| Compound | Space group | Method | Volume per atom [Å^3/atom] | measured |
|---|---|---|---|---|
| Y4Mg3In | R-3m | r2SCAN meta-GGA | 27 | - |
| NpRu2Zn | P4/mmm | r2SCAN meta-GGA | 16 | - |
| PaGe3 | Pm-3m | r2SCAN+rVV10 | 19 | - |
| AlCl3 | C2/m | r2SCAN+rVV10 | 22 | volume = 22.09 Å³/atom (diffraction) |
| K2Sn2O3 | R-3m | HSE06+D3 | 20 | volume = 21.28 Å³/atom (diffraction) |
| K2Mg(CO3)2 | R-3m | r2SCAN+rVV10 | 12 | - |
| Na2GeTeO6 | P-31c | r2SCAN meta-GGA | 12 | volume = 11.96 Å³/atom (diffraction) |
| ScO2 | C2/m | r2SCAN+rVV10 | 10 | - |